vdW-DF-cx gives SrCaNI in P-3m1 (-1.5% biaxial strain in the (0001) plane, other dimensions held) a calculated band gap Eg of 2.0 eV.
r2SCAN meta-GGA gives BaMgGa2Al in I-4m2 a calculated band gap Eg of 0.0 eV.
DFT-LDA predicts that CdZn4S4Se in I-4m2 has a frequency of the lowest Γ-point optical mode (negative values denote imaginary frequencies) of 52.08 cm-1.
PBEsol on HSE06 bands + spin-orbit coupling gives InAlPAs in R3m (under biaxial strain of +3% in the (0001) plane) an electron mobility averaged over all directions at room temperature of 2606 cm² V⁻¹ s⁻¹, an average electron mobility in the strained plane at room temperature of 2819 cm² V⁻¹ s⁻¹, a cross-plane electron mobility (normal to the strained plane, 300 K) of 2181 cm² V⁻¹ s⁻¹ and a mean mobility of holes parallel to the strained plane at room temperature of 64.06 cm² V⁻¹ s⁻¹.
PET-OMat-S (machine-learned potential) gives Lu2O2Te in P-3m1 (-0.5% biaxial strain in the (10-10) plane) a strain energy of 0.544 meV per atom and a mean in-plane stress (negative in compression) of -1.030 GPa.
r2SCAN+D3(BJ) predicts that K4SiGeAs4 in I222 (remark: doubtful: it includes the strain energy of another functional's geometry) has a heat of formation of -0.6 eV/atom.
optB88-vdW gives LuTaS4 in C2/c (+1% [001] uniaxial strain) a strain energy of 0.722 meV per atom and a uniaxial stress (+ tensile, − compressive) of 1.276 GPa.
GGA-PBEsol predicts that Al4P2AsSb in Amm2 (-0.75% biaxial strain in the (001) plane) has a strain energy of 0.902 meV per atom and a mean in-plane stress (negative in compression) of -0.833 GPa.
r2SCAN meta-GGA predicts that AlB3N3As in Cm has a heat of formation of -0.6 eV/atom.
r2SCAN meta-GGA predicts that Sr2N2Cl in C2/c (-3% biaxial strain in the (001) plane) has a maximum distance from N to its first-shell neighbors of 1.310 Å and an out-of-plane strain ε⊥ for the (001) orientation of 1.886 %.
HSE06 hybrid DFT gives BaSr3Mg4 in Im-3m a bulk modulus B0 of 19 GPa.
DFT-LDA gives K2InTlI6 in R3 a conduction-band effective mass of 0.51 mₑ.
GGA-PBEsol gives HfPd5Al in P4/mmm a calculated band gap Eg of 0.0 eV.
Experimentally, BiInO3 (Pna21) has a volume of 13.99 Å³/atom (diffraction). r2SCAN meta-GGA predicts that BiInO3 in R-3 has a V/N of 14 Å³/atom.
HSE06 hybrid DFT gives Li2GaScO4 in P2/m a calculated Eg (direct) of 5.755 eV, a G_VRH of 72.93 GPa, a modulus of elasticity (Hill average) of 183.6 GPa, a Poisson's ratio from the Hill-averaged bulk and shear moduli of 0.259, a polycrystalline longitudinal sound velocity of 7.280 km/s and a polycrystalline transverse sound velocity of 4.154 km/s.
HSE06 hybrid DFT predicts that TiNb3 in Immm has a calculated band gap Eg of 0.0 eV.
DFT-LDA gives TaRu2Ti in Fm-3m a DOS near EF (about ±0.2 eV) of 0.946 states/eV per atom and an average Fermi velocity of 3.403 10⁵ m/s.
G0W0+BSE predicts that InCl2I in C2/m has an Eb^exc of the direct-exciton ground state of 1.112 eV, an E_opt (first bright exciton) of 3.443 eV and a refractive index n at 589 nm with electron-hole interaction of 1.929.
AM05 gives Ba2CaGaO in P4/mmm a DOS near EF (about ±0.4 eV) of 0.516 states/eV per atom.
PET-OMAD-S+D3(BJ) (machine-learned potential) predicts that Li4HgSb2 in R-3m has a V/N of 23 Å³/atom.
PET-MAD-S 1.6 (machine-learned potential) gives BePb2SnTe4 in P2/m a frequency of the lowest Γ-point optical mode (negative values denote imaginary frequencies) of -187.9 cm-1.
evGW@r2SCAN predicts that ZnIn2TiO6 in R3 has a calculated band gap Eg of 4.5 eV.
r2SCAN meta-GGA predicts that LuSc3S4F4 in I4mm (+1.5% biaxial strain in the (110) plane) (remark: without LO-TO splitting) has a highest phonon wavenumber at q = 0 (without LO–TO splitting) of 423 cm-1.
GGA-PBEsol predicts that LaYPdZn in F-43m has a DOS near EF (about ±0.2 eV) of 0.721 states/eV per atom, an average Fermi velocity of 3.863 10⁵ m/s, a G_VRH of 20.18 GPa, a modulus of elasticity (Hill average) of 55.43 GPa, an elastic tensor component C11 of 98.18 GPa and an elastic tensor component C12 of 60.15 GPa.
MACE-MPA-0+D3(BJ) (machine-learned potential) gives Bi2TeO6 in Ccce a heat of formation of -1.4 eV/atom.
r2SCAN meta-GGA gives Au2CdSnSeSTe2 in Cm a heat of formation of -0.2 eV/atom.
HSE06 hybrid DFT predicts that WZr3C4 in Amm2 has a heat of formation of -0.2 eV/atom.
GGA-PBEsol predicts that Mg2Pd3Sn2 in R3m has a heat of formation of -0.7 eV/atom.
HSEsol gives ZrMoZn4 in F-43m (+1% biaxial strain in the (111) plane) a DOS near EF (about ±0.2 eV) of 0.319 states/eV per atom, a strain energy of 2.750 meV per atom and a mean in-plane stress (negative in compression) of 2.910 GPa.
BEEF-vdW predicts that CaCu2O3 in Pmmn has a DOS near EF (about ±0.4 eV) of 0.319 states/eV per atom.
r2SCAN meta-GGA predicts that InSnSb in F-43m (remark: without LO-TO splitting) has a highest phonon wavenumber at q = 0 (without LO–TO splitting) of 74 cm-1.
r2SCAN meta-GGA predicts that YWN3 in Ama2 has a V/N of 15 Å³/atom.